Simulation summary

Task: estimate the PET-OMAD-S (machine-learned potential) result for MoRu$_3$Al$_2$ intermetallic [P4/mmm, #123].
Answer: average volume per atom 13.6 Å³/atom

Task: estimate the PET-OMAD-S (machine-learned potential) result for CdZn2STe2 [I-4m2].
Answer: K$_0$ 52 GPa

Task: estimate the r²SCAN+D3(BJ) result for RuCuZn$_2$ intermetallic [R$\bar{3}$m, #166] (remark: doubtful).
Answer: electronic DOS in a window of about ±0.2 eV centered on the Fermi energy 0.468 states/eV per atom

Task: estimate the LDA result for a Pd-on-Ni substitution (Pd$_{\mathrm{Ni}}$) in Ca$_3$NiGa$_3$ intermetallic [P$\bar{1}$, #2] (1-in-4 replacement).
Answer: electronic DOS in a window of about ±0.4 eV centered on the Fermi energy 0.664 states/eV per atom

Q: What does PBEsol give for a Ga-on-Pt substitution (Ga$_{\mathrm{Pt}}$) in Pt$_2$NiCu$_9$ intermetallic [P$\bar{3}$m1, #164] (1-in-6 replacement)?
A: The electronic DOS in a window of about ±0.4 eV centered on the Fermi energy is 0.437 states/eV per atom.

Task: estimate the HSE06+SOC result for a Se-on-I substitution (Se$_{\mathrm{I}}$) in cesium lithium chromium iodide Cs$_2$LiCrI$_6$ [P$\bar{3}$m1, #164] (1-in-18 replacement) (remark: doubtful).
Answer: theoretical largest spacing between adjacent energy levels near the Fermi level 1.360 eV, theoretical energy gap between occupied and unoccupied states 1.360 eV, net μ$_{spin}$ per cell 8.057 μB, highest spin moment of any atom 3.259 μB and maximum on-site orbital magnetic moment (absolute value) 0.090 μB

Q: What does PBEsol+SOC give for the C14 Be$_2$Re (10$\bar{1}$0) surface (11.3 Å thin film)?
A: The electronic DOS in a window of about ±0.2 eV centered on the Fermi energy is 0.463 states/eV per atom.

Task: estimate the r²SCAN+D3(BJ) result for the niobium vanadium selenide NbV$_3$Se$_8$ [Imm2, #44].
Answer: average volume per atom 21.0 Å³/atom

Q: What does PBEsol give for hieratite (potassium hexafluorosilicate)?
A: The average volume per atom is 14.6 Å³/atom.
Experimentally, it has a volume of 14.99 Å³/atom (diffraction).

Q: What does r2SCAN give for AlNbO$_4$ (aluminum niobate) [F$\bar{4}$3m, #216]?
A: The lattice parameter a is 8.273 Å.

Q: What does HSE06 give for CsCuCdS2 [Cmme]?
A: The E$_{form}$ is -0.86 eV atom⁻¹.

Task: estimate the PET-OMat-S+D3(BJ) (machine-learned potential) result for Sn2SSe3 [Pmn21].
Answer: G$_{VRH}$ 20.87 GPa, VRH-averaged elastic modulus E 52.53 GPa and isotropic Poisson ratio (VRH) 0.259